{"formula": "Li2NiH5", "sg": "P4/mmm", "xc": "GGA-PBEsol", "density [g/cm³]": 2.08, "states at Fermi level [per eV per atom]": 0.07}
{"formula": "BaBe₂(PO₄)₂", "sg": "P2₁/c", "case": "element: Ba", "xc": "a learned potential, harmonic, on a structure that the potential relaxed and DFT didn't", "lowest optical phonon at Γ (negative if imaginary) by a learned potential [cm⁻¹]": 73, "highest phonon at Γ without the LO shift by a learned potential [cm⁻¹]": 1218, "lowest phonon among the waves that double the cell (negative if imaginary) by a learned potential [cm⁻¹]": 55, "most imaginary phonon (negative, or 0 if there is none) by a learned potential [cm⁻¹]": 0, "top of the phonon spectrum by a learned potential [cm⁻¹]": 1252, "mean phonon frequency by a learned potential [cm⁻¹]": 552}
{"formula": "LaVFeB₆", "sg": "Imm2", "xc": "r²SCAN", "largest atomic moment [μB]": 1.78, "magnetisation [T]": 0.24, "size of the spin polarisation at Fermi level [%]": 29, "lead of parallel spins over the best other order [meV per magnetic atom]": 15.3}
{"formula": "ThCo₂B₂", "sg": "I4/mmm", "xc": "r²SCAN", "phonon-limited resistivity at 300 K along the best direction [μΩ cm]": 7.27, "ratio of the highest to the lowest resistivity by direction": 3.01, "phonon-limited resistivity at 77 K by Ziman's formula in r2SCAN [μΩ cm]": 1.89, "rise of the phonon-limited resistivity with temperature at 300 K in r2SCAN [% per K]": 0.399, "Drude lifetime of the electrons at 300 K in r2SCAN [fs]": 20.0, "plasma energy in r2SCAN [eV]": 4.32}
{"formula": "CuBSeS", "sg": "I2₁2₁2₁", "case": "temperature: 300, bands: hse06, carriers: holes, doping: 19", "xc": "AMSET (r2SCAN's bands fitted to HSE06's, with spin-orbit coupling)", "mobility of holes at 300 K by AMSET along the second-best axis [cm²/(V s)]": 290, "share of polar phonons in the pure crystal's scattering of holes at 300 K [%]": 92, "rate at which polar phonons scatter holes in the pure crystal at 300 K [per ps]": 8.5, "Seebeck coefficient with 10¹⁹ holes per cm³ at 300 K by AMSET [μV/K]": 266}
{"formula": "SrCaPt", "sg": "F-43m", "xc": "r2SCAN+rVV10", "volume [Å³ per atom]": 30.0}
{"formula": "potassium hexachlorotellurate", "sg": "P2₁/c", "xc": "r2SCAN+rVV10", "density [g/cm³]": 2.72, "energy above competing phases [meV/atom]": -60, "cohesive energy [eV/atom]": 2.88, "lab value": "K2TeCl6 (phase not stated): density 2.645 g/cm³"}
{"formula": "LiNb2Pd2", "sg": "I4/mmm", "xc": "r²SCAN", "root-mean-square Fermi velocity [10⁵ m/s]": 5.21}
{"formula": "K₃PtGe₄", "sg": "Pmmn", "xc": "r2SCAN+rVV10", "spin polarisation of the current, negative for the minority spin [%]": 0.0, "root-mean-square Fermi velocity [10⁵ m/s]": 8.06, "lowest plasma frequency of any direction [eV]": 0.26, "resistivity times mean free path [10⁻¹⁶ Ω m²]": 37.7, "resistivity times mean free path, along the best axis [10⁻¹⁶ Ω m²]": 14.1, "highest plasma frequency [eV]": 5.42}
{"formula": "PZT 50/50", "sg": "R3", "xc": "r²SCAN", "computed band gap [eV]": 2.99}
{"formula": "MgSiO3", "sg": "Pbcn", "xc": "r²SCAN", "static permittivity": 6.6, "lab value": "MgSiO3 (phase not stated): static permittivity 6 (ceramic, at 1 MHz)"}
{"formula": "BaSr3", "sg": "Fm-3m", "xc": "r²SCAN", "volume [Å³ per atom]": 57.9}
{"formula": "thortveitite-type magnesium pyroarsenate", "xc": "HSE", "volume [Å³ per atom]": 11.8, "lab value": "volume 11.77 Å³/atom (diffraction)"}
{"formula": "thallium(I) orthovanadate", "sg": "Imm2", "xc": "r2SCAN+rVV10", "hole mass in the heaviest direction [mₑ]": 1.61, "holes' distance to the next band at their edge [eV]": 1.44, "electrons' least distance to the next band, among the states near their edge [eV]": 0.69, "holes' least distance to the next band, among the states near their edge [eV]": 1.14, "distance from the electrons' edge to the other spin's [eV]": 0.00, "distance from the holes' edge to the other spin's [eV]": 0.00}
{"formula": "lead fluorobromide", "sg": "P4/nmm", "xc": "r2SCAN+rVV10", "net moment [μB per atom]": 0.00}
{"formula": "rock-salt PbSe", "sg": "Fm-3m", "xc": "derived from perturbation theory for the dielectric response (r2SCAN)", "largest principal refractive index": 4.19, "mean Born charge of Pb [e]": 4.85}